| Crystal | Space group | Case | Functional | Average volume per atom [A^3/atom] | lab value |
|---|---|---|---|---|---|
| SnGa4S7 (tin gallium sulfide) | Pc | (001) biaxial strain, ε = +2% | GGA-PBEsol | 23.8 | unstrained SnGa4S7 (Pc): volume 22.91 Å³/atom (293 K, diffraction) |
| FeMnY3Sb3O14 | R-3m | - | r²SCAN | 12.3 | - |
| La2Al3LuO9 (lanthanum aluminum lutetium oxide) | P3m1 | - | HSE | 12.0 | - |
| CoNi7B4 (cobalt nickel boride) | Amm2 | uniaxial strain ε = +1% along [001] | SevenNet-0 (machine-learned potential) | 8.8 | - |